DFT results

Task: estimate the MACE-MPA-0 (machine-learned potential) result for GeTi3O8 (space group Cmmm).
Answer: V/N 10.4 A^3/atom

Q: What does r2SCAN+SOC give for cubic perovskite AlBiO3 (2.5 GPa)?
A: The V/N is 10.5 A^3/atom.

Task: estimate the DFT (LDA) result for ordered Sn0.25Si0.25Ge0.5 (space group P-4m2).
Answer: V/N 24.1 A^3/atom

Task: estimate the MACE-MPA-0 (machine-learned potential) result for CsCl-type InSb (space group Pm-3m).
Answer: V/N 27.3 A^3/atom
Experimentally, InSb (F-43m) has a volume of 33.85 Å³/atom (diffraction).